Calculated properties

| formula | space group | case | method | remark | result | expt. |
|---|---|---|---|---|---|---|
| Bi2 La1 Li2 Na1 | C2/m | V(Na)^0 center, 24-atom cell, chemical potentials of the pure elements | SevenNet-l3i5 (machine-learned potential) | - | energy of formation 0.7 eV | - |
| Al1 Ni1 Sc1(10-10) | P-62m | d_slab = 17.7 Å | LDA | - | electron work function 3.2 eV | - |
| Mg1 O3 Zn2(10-10) | P-3m1 | d_slab = 10.4 Å | r²SCAN+D3(BJ) | - | computed lowest direct bandgap 0.209 eV | Mg1 O3 Zn2 (alloy, P63mc): band gap 3.99 eV (film, optical transmission) |
| Sc2ZnO4 | R3m | neutral Sc vacancy (6-fold site), 28-atom cell | LDA | - | total spin magnetic moment of the cell 3 Bohr magnetons; maximum spin magnetic moment on a single atom 0.705 Bohr magnetons | - |
| Be3 C4 Mg1 N8 | I222 | - | r²SCAN | - | mixing enthalpy with respect to I-4m2 BeCN2 and I-4m2 MgCN2 -5.336 meV atom⁻¹ | - |
| C6 Hf2 Nb3 Ti1(100) | C2/m | d_slab = 14.3 Å | BEEF-vdW | doubtful | electronic density of states near the Fermi level (within about 0.2 eV) 0.371 states/eV per atom | - |
| In1 N1 | F-43m | Zr(In) center, 6.25% Zr substitution | mBEEF | - | computed highest occupied to lowest unoccupied eigenvalue gap 0.000 eV | - |
| Hg2 Mg1 Te3(010) | Cc | d_slab = 6.9 Å | PBEsol+D3(BJ) | - | E_vac − E_CBM 3.7 eV | - |